Simulation summary

Crystal	Space group	Case	Functional	Remark	Result	expt.
AlInN2	Cm	-	DFT-PBE	-	atomic volume 13.1 Å3/atom	-
ordered InAs₀.₆Sb₀.₄ (100)	Imm2, #44	9.0 Å thin film	DFT-PBE	-	avg. NN distance rNN 2.703 angstrom; slab thickness d between the centres of the outermost atoms 7.683 angstrom; minimum nearest-neighbour distance 2.655 angstrom	-
YScInN3	Imm2	Ti substituting for In, 1 in 9	PET-OMat-S (machine-learned potential)	-	substitutional energy -3.73 eV	-
Al₂O₃	R-3, #148	cerium substituting for aluminum (site 2 of 3), 1 out of 16	DFT-PBEsol	doubtful: it includes the strain energy of another functional's geometry	substitutional energy 2.21 eV	-
Ru₂CaBaO₆	Fm-3m, #225	-	PW91	-	enthalpy of formation -1.80 eV/atom	-
ordered Mg₀.₅Zn₀.₅O (110)	P4/mmm, #123	10.7 Å thin film	DFT-PBEsol	-	ionization potential (IP) 4.70 eV	-
PtSSe	-	bismuth substituting for selenium in a sheet, 1 out of 12	DFT-PBEsol	-	substitutional energy 1.30 eV	-
Al₃GaIn₂P₆	P31m, #157	-	DFT-PBE	-	hole effective mass (harmonic mean over directions) 0.296 m0; polycrystalline shear modulus in the Voigt-Reuss-Hill approximation 40.57 GPa; polycrystalline Young's modulus (Hill) 102.7 GPa; ω_max(Γ) of the simulation cell 402.4 cm⁻¹; energy relative to the composition-weighted average of GaAlP₂ and InAlP₂ in their P3m1 forms -4.182 meV per atom; VRH Poisson's ratio 0.266	-
Hg₃Te₂Br₂	I2₁3, #199	antimony substituting for tellurium, 1 out of 8	DFT-PBE	doubtful	total magnetization of the cell 1 μB	-
SnHfGe₂O₈	I-4, #82	-	DFT-r2SCAN	-	effective mass of electrons 0.31 m0	-
Sc₂Sb₆SeSTe₁₀	-	two-dimensional (2D) nanosheet	DFT-r2SCAN	doubtful: it includes the strain energy of another functional's geometry	mixing energy relative to isostructural ScSb₃SeTe₅ and ScSb₃STe₅ sheets -0.292 meV per atom	-
SnSiO4	P2	-	DFT-PBE	-	enthalpy of formation -2.03 eV/atom	-
GeSi₅C₅Sn	P3m1, #156	-	DFT-PBEsol	-	mean density of states in a window of roughly ±0.4 eV centred on EF 0.157 states/eV per atom	-
K2PtH4	I4/mmm	(100) surface, 8.5 Å film	DFT-PBE	-	computed VBM–CBM gap 2.71 eV	-
MgZnSe2	R-3m	-	DFT-PBEsol	-	enthalpy of formation -0.81 eV/atom	-
fcc Ag	-	-	PW91	-	atomic volume 17.8 Å3/atom	volume 16.87 Å³/atom (diffraction)
GaInNAs	P3m1, #156	-	DFT (LDA)	-	mean density of states in a window of roughly ±0.4 eV centred on EF 0.091 states/eV per atom	-
ordered PbS₀.₈Se₀.₂	R-3m, #166	-	DFT-PBE	doubtful: the gap is so narrow that the bands may be inverted	effective mass of electrons 0.12 m0	-
NiPdSi₂ (110)	P4mm, #99	6.8 Å thin film	DFT-PBEsol	-	mean density of states in a window of roughly ±0.2 eV centred on EF 0.327 states/eV per atom	-
SiC₇	P-43m, #215	germanium substituting for carbon (next to 3 C and 1 Si), 1 out of 28	GFN1-xTB (tight binding)	-	computed largest eigenvalue gap in the neighborhood of the Fermi level 3.255 eV; computed energy gap between occupied and unoccupied states 3.255 eV	-
ordered Mg₀.₇₅Cd₀.₂₅	-	(10-11)-oriented film, around 7 angstroms thick, outermost cadmium swapped out for silver	revPBE	-	workfunction 3.19 eV	-
Sc5InN6	C2/m	(100) surface, 6.8 Å film	DFT (LDA)	-	ionization potential (IP) 3.76 eV	-
InAlSc₃N₅	Cm, #8	neutral scandium monovacancy (site 3 of 3), supercell size: 30 atoms	DFT (LDA)	doubtful	total magnetization of the cell 0.422 μB; largest local magnetic moment (spin contribution) 0.042 μB	-
ZnCuNi₂ (110)	Fm-3m, #225	4.0 Å thin film	DFT-PBE	-	workfunction 4.71 eV	-
NiPtGeSi (010)	Pmc2₁, #26	11.8 Å thin film	DFT (LDA)	doubtful: it includes the strain energy of another functional's geometry	surface energy γ 2.24 J/m2	-
MnCdTe₂	P-3m1, #164	-	DFT-PBEsol	not the ground state	mean density of states in a window of roughly ±0.2 eV centred on EF 0.266 states/eV per atom; average band velocity magnitude at EF 3.662 10⁵ m/s; DOS spin polarization near EF 15.15 %; largest local magnetic moment (spin contribution) 4.348 μB	-
SnGe4	C2/m	-	DFT-PBE	-	a 13.92 angstrom; length of lattice vector b 4.203 angstrom; lattice constant c 10.28 angstrom; ∠(a, c) of the conventional cell 119.2 degrees	-
InGa3Se4	Cm	-	DFT (LDA)	-	hole effective mass (harmonic mean over directions) 0.173 m0	-
MoZrN₂ (11-20)	P-6m2, #187	8.8 Å thin film	DFT-PBEsol	-	surface energy γ 2.29 J/m2	-
LuYN₂	P4/mmm, #123	-	WC	-	atomic volume 13.8 Å3/atom	-
In₂NSb	P-4m2, #115	arsenic substituting for nitrogen, 1 out of 8	optB88-vdW	-	mean density of states in a window of roughly ±0.4 eV centred on EF 0.392 states/eV per atom	-
ordered PbTe₀.₇₅S₀.₂₅	Pm-3m, #221	-	PET-OMAD-S (machine-learned potential)	-	atomic volume 31.8 Å3/atom	-